rutile HfO2 (P42/mnm) by DFT-PBEsol (remark: doubtful) => density 9.286 g/cm³ [expt.: HfO2 (phase not stated): density = 10.2 g/cm³]
In3GaN3As (Pm), -2.4% uniaxial strain along [100] by GFN1-xTB (tight binding) => energy relative to the unstrained cell 3.104 meV/atom, uniaxial stress, positive in tension -2.352 GPa
zinc-blende GaP (F-43m) by PBE+D3 => hole mass (harmonic mean over directions) 0.207 m_e [expt.: hole mass = 0.5 m_e (zincblende, 300 K)]
tetragonal Al2 O6 Ti1 Y1 (#123), at 20 GPa by DFT-PBEsol => volume 8.9 Å³ per atom
gamma-P₃N₅ (#44), -2.4% biaxial strain in the (001) plane by PBE0@PBE => calculated smallest direct gap 5.423 eV
orthorhombic O1 Sn1 (#31), -3% biaxial strain in the (010) plane by LDA (VWN) => calculated smallest direct gap 1.838 eV [expt.: unstrained O1 Sn1 (P4/nmm): smallest direct gap = 2.27 eV]
tetragonal As2 Ca1 Pd2 (#139) by RPBE => volume 20.1 Å³ per atom
orthorhombic Ge8 Lu4 Pd1 (#25), at 2.5 GPa by DFT-PBEsol => longest distance from Pd to its first shell of neighbours 2.504 Å, change in volume -2.624 %
D019 Ti₃Ga, -1.5% uniaxial strain along [11-20] by DFT-r2SCAN => volume 16.1 Å³ per atom [expt.: unstrained Ti3Ga (P63/mmc): volume = 16.54 Å³/atom (diffraction)]
Sc3BiO6 (R32), R3 order with 38% unlike pairs by DFT-PBEsol (remark: doubtful) => mean electron mass 1.28 electron masses
orthorhombic ordered W₀.₅Mo₀.₅ (#40), +1.2% biaxial strain in the (010) plane by DFT-PBEsol => longest distance from Mo to its first shell of neighbours 3.113 Å, strain normal to the (010) plane -1.117 %
hexagonal Nb1 O4 W1 (#187), -3% biaxial strain in the (0001) plane, other dimensions held by PBE+D3(BJ) (remark: doubtful) => energy relative to the unstrained cell 44.55 meV/atom
trigonal Hf1 Mo1 P2 (#164) by SCAN => volume 15.9 Å³ per atom
Hf3Nb5N8 (Fmm2), +3% biaxial strain in the (001) plane by DFT-PBEsol => longest distance from N to its first shell of neighbours 2.286 Å, strain normal to the (001) plane -1.812 %
orthorhombic Cr2 Fe2 Ni1 (#42) by DFT (LDA) => net moment 0.86 μB per atom
orthorhombic N2 Ta1 W1 (#25), +1% biaxial strain in the (010) plane by DFT-PBEsol => volume 10.5 Å³ per atom
tetragonal Ca1 Ga2 Si2 (#99) by DFT-PBEsol => volume 23.5 Å³ per atom
TiSiC2 (P63mc) by AM05 => hole mass (harmonic mean over directions) 0.698 m_e
tetragonal Ba1 Mn2 P2 (#139) by DFT-PBEsol => energy of formation -0.84 eV per atom
tetragonal Si3 Sr1 Zn1 (#107), on the lattice of SrAuSi3 by DFT-PBE (remark: doubtful) => density of states within about 0.2 eV of the Fermi level 0.325 states/eV per atom
monoclinic Ge2 Pb1 Si16 Sn1 (#6), +4.5% biaxial strain in the (001) plane by GFN1-xTB (tight binding) => energy relative to the unstrained cell 36.15 meV/atom, mean in-plane stress, positive in tension 4.857 GPa
hexagonal N1 Zr1 (#194) by PET-OMAD-S (machine-learned potential) => volume 12.3 Å³ per atom [expt.: N1 Zr1 (Fm-3m): volume = 11.99 Å³/atom (diffraction)]
GeSiN2O (Cm), -1% uniaxial strain along [100] by DFT (LDA) (remark: doubtful) => hole mass (harmonic mean over directions) 2.946 m_e
trigonal Cd1 O6 Zn5 (#156) by DFT-PBEsol (remark: doubtful: it includes the strain energy of another functional's geometry) => energy of formation -1.35 eV per atom